First-principles data

PBEsol gives the (001) facet of orthorhombic VCr2Pt8 (space group #71) (11.5 Å slab) a net magnetic moment of 0.49 μB/atom. r2SCAN gives the (010) facet of orthorhombic MnSbS2Cl (space group #62) (7.5 Å slab) (remark: not the ground state) a net magnetic moment of 1.00 μB/atom. HSE06 predicts that the (10-10) facet of rhombohedral YRuCo2Ga4 (space group #166) (4.7 Å slab) has a net magnetic moment of 0.40 μB/atom. r2SCAN predicts that cubic CdGdPd2 (space group #225) has a net magnetic moment of 1.81 μB/atom. PBEsol predicts that the (100) facet of tetragonal Mn2Fe5Co (space group #107) (7.9 Å slab) has a net magnetic moment of 2.02 μB/atom. PBEsol+SOC predicts that monoclinic Co2Ni3Al2 (space group #12) has a net magnetic moment of 0.42 μB/atom. HSE06 gives the (10-10) facet of hexagonal Nb2RuCo3 (space group #194) (12.4 Å slab) a net magnetic moment of 1.03 μB/atom. LDA predicts that tetragonal Co2Pt2NiAl (space group #99) has a net magnetic moment of 0.53 μB/atom. PBEsol predicts that the (010) facet of orthorhombic Na2AuCoO4 (space group #38) (3.6 Å slab) (remark: not the ground state) has a net magnetic moment of 0.25 μB/atom. r2SCAN gives the (110) facet of tetragonal WFePt2 (space group #123) (3.8 Å slab) a net magnetic moment of 0.91 μB/atom. HSE06 predicts that the (001) surface of PuB12 (space group Fm-3m) (7.4 Å film) has a net magnetic moment of 0.49 μB/atom. HSE06 gives ErCo2Ge2 (space group I4/mmm) a net magnetic moment of 0.59 μB/atom. When ErCo2Ge2 (I4/mmm) is measured, the saturation moment per atom is 1.6 μB (in a saturating field, in the basal plane, 1.85 K, SQUID magnetisation isotherm). r2SCAN predicts that orthorhombic Cr5Co (space group #65) (remark: doubtful) has a net magnetic moment of 0.52 μB/atom. r2SCAN predicts that the (100) facet of tetragonal ZrV2B2 (space group #139) (5.1 Å slab) has a net magnetic moment of 0.42 μB/atom. PBEsol gives the (11-20) facet of rhombohedral PtFeO2 (space group #166) (6.9 Å slab) a net magnetic moment of 0.50 μB/atom. HSE06 predicts that the (001) facet of monoclinic GdP5 (space group #11) (10.4 Å slab) (remark: doubtful: the k-mesh, or the interpolation on it, may be too coarse) has a net magnetic moment of 1.18 μB/atom. HSE06 gives the (10-10) facet of hexagonal Hf2Fe3Sn (space group #194) (4.4 Å slab) a net magnetic moment of 0.95 μB/atom. r2SCAN predicts that rhombohedral PdNiF6 (space group #148) has a net magnetic moment of 0.25 μB/atom. Experiment gives it a saturation moment per atom of 0.177 μB (LiSbF6 type, 4.2 K, magnetization vs 1/H). r2SCAN+rVV10 gives the (100) surface of ZrMnGe (space group I4/mmm) (11.3 Å film) a net magnetic moment of 1.18 μB/atom. r2SCAN+D3(BJ)-ATM gives the (100) surface of VW (space group Cmmm) (10.7 Å film) a net magnetic moment of 0.36 μB/atom. PBEsol gives the (111) facet of L12 Fe3Ge (8.3 Å slab) a net magnetic moment of 1.66 μB/atom. PBEsol gives tetragonal VPt2Si3 (space group #115) a net magnetic moment of 0.12 μB/atom. r2SCAN predicts that the (11-20) surface of Ti4CrAlN2 (space group P-6m2) (4.4 Å film) has a net magnetic moment of 0.30 μB/atom. HSE06 gives the (110) facet of orthorhombic Fe3Co2Pt4Ni (space group #25) (4.3 Å slab) a net magnetic moment of 1.70 μB/atom. PBEsol predicts that a (10-10)-oriented film of Rb2LiCrI6 (film thickness ~14 Å, plane indexed on the ordered lattice, Cl replacing the outermost I atoms) has a net magnetic moment of 0.30 μB/atom. r2SCAN gives the (010) surface of Ba3IrO6 (space group C2/m) (9.0 Å film) (remark: not the ground state) a net magnetic moment of 0.29 μB/atom. PBEsol predicts that orthorhombic MnCo3B2 (space group #42) has a net magnetic moment of 0.85 μB/atom. PBEsol gives the (010) surface of FeNi5 (space group Cmmm) (20.8 Å film) a net magnetic moment of 0.99 μB/atom. HSE06 gives Cu3Au-type PtNi3 a net magnetic moment of 0.71 μB/atom. In experiments on it, the saturation moment per atom is 0.38 μB (Cu3Au type (L1_2), ordered, annealed, ordered; extrapolated to 0 K). PBEsol predicts that cubic VRuIrGa (space group #216) has a net magnetic moment of 0.24 μB/atom. vdW-DF gives monoclinic VPt3S4Se4 (space group #6) a net magnetic moment of 0.08 μB/atom. HSE03 predicts that orthorhombic ErSCl (space group #59) has a net magnetic moment of 1.00 μB/atom.